Calculated properties

1. NaMoO2 (R-3m): r²SCAN+U bulk modulus 108 GPa
2. LiZrON (Cmcm): r²SCAN+rVV10 bulk modulus 144 GPa
3. ScTaB4 (Immm): r²SCAN bulk modulus 260 GPa
4. rock salt barium selenide (Fm-3m): r²SCAN bulk modulus 39 GPa [lab value: bulk modulus 43 GPa (high-pressure x-ray diffraction)]
5. RhTaO4 (I41md): r²SCAN bulk modulus 249 GPa
6. Nb6NiCu (Pm-3): r²SCAN bulk modulus 185 GPa
7. Ti2MoAl (Fm-3m): r²SCAN bulk modulus 158 GPa
8. silicon pyrophosphate (R-3): r²SCAN bulk modulus 95 GPa
9. TiB (Pnma): r²SCAN bulk modulus 216 GPa
10. MnFe4N5 (R3m): r²SCAN bulk modulus 162 GPa
11. MoMnC (P21/c): r²SCAN bulk modulus 208 GPa
12. Co4IrGa8 (P4/mmm): r²SCAN bulk modulus 128 GPa
13. Mo3B2C (Cmmm): r²SCAN bulk modulus 328 GPa
14. GaO (Pnnm): r²SCAN+rVV10 bulk modulus 36 GPa
15. Cu2Si2O7 (R3): r²SCAN+U bulk modulus 85 GPa
16. TaW (Fd-3m): r²SCAN bulk modulus 259 GPa
17. Pb3In4O12 (R3): r²SCAN bulk modulus 159 GPa
18. Ti2TaO6 (P-421m): r²SCAN+U bulk modulus 227 GPa
19. Co2Be (I4/mcm): r²SCAN bulk modulus 193 GPa
20. BaSm2MnHPO2F2 (R3m): r²SCAN bulk modulus 83 GPa
21. InGeTe (R-3m): r²SCAN+rVV10 bulk modulus 28 GPa
22. TiMnSi (P-62m): r²SCAN bulk modulus 124 GPa
23. Ti2VO6 (Cc): r²SCAN+U bulk modulus 204 GPa
24. B-vanadium pentoxide (C2/c): r²SCAN bulk modulus 134 GPa [lab value: V2O5 (Pmmn): bulk modulus 50 GPa]
25. CuCoVO4 (Imma): r²SCAN+U+rVV10 bulk modulus 156 GPa
26. Rh3V2O10 (P42/mnm): r²SCAN bulk modulus 252 GPa
27. Sc2S3 (C2/m): r²SCAN+rVV10 bulk modulus 64 GPa
28. LiCuBe4 (F-43m): r²SCAN bulk modulus 105 GPa
29. CaFeSn(PO4)3 (R3c): r²SCAN+U bulk modulus 133 GPa
30. W2Tc2H3 (Pbam): r²SCAN bulk modulus 315 GPa
31. Li3Mn4N4 (I-42m): r²SCAN bulk modulus 114 GPa
32. lanthanum aluminate (Cmcm): r²SCAN bulk modulus 138 GPa [lab value: LaAlO3 (R-3c): bulk modulus 190 GPa]